Computed values

| Compound | Symmetry | Case | Functional | Remark | Result | expt. |
|---|---|---|---|---|---|---|
| Li2Ba2ZrSeS4 | C2/m | - | r2SCAN meta-GGA | doubtful | hole conductivity effective mass (directional harmonic mean) 1.013 mₑ | - |
| Ca$_{2}$Y$_{4}$SO$_{7}$ | R3m | - | DFT (PBEsol) | - | minimum optical phonon frequency ω$_{min}$ at the Γ point (imaginary modes negative) 73.26 cm^-1; average electronic part of the relative permittivity 4.133; direction-averaged n(0) 2.033; birefringence (n$_{e}$ − n$_{o}$) 0.021 | - |
| InAl$_{4}$Sb$_{5}$ | I$\bar{4}$m2 | biaxial ε$_{∥}$ = -0.8%, (001) plane | DFT (PBEsol) | - | E$_{strained}$ − E$_{unstrained}$ 0.929 meV/atom; average in-plane normal stress (+ tensile, − compressive) -0.622 GPa | - |
| MgGa2S3Se | P1 | on the lattice of CdGa2S3Se | DFT (PBEsol) | - | total (electronic + ionic) dielectric constant 9 | - |
| iridium diboride (IrB$_{2}$) | Pmmn | - | PET-OMAD-S (machine-learned potential) | - | incompressibility 292 GPa | - |
| Pd$_{3}$PtAs$_{8}$ | R$\bar{3}$ | - | HSE06 hybrid DFT | - | calculated energy band gap 0.0 eV | - |
| AuSn$_{2}$ | Fm$\bar{3}$m | - | HSE06 hybrid DFT | - | volume per atom 25 A^3/atom | AuSn2 (Pbca): volume 23.72 Å³/atom (diffraction) |
| BeCdSeTe | Pmm2 | [001] axis strained uniaxially by +1% | PBEsol0 | - | calculated E$_{g}$^dir 2.369 eV | - |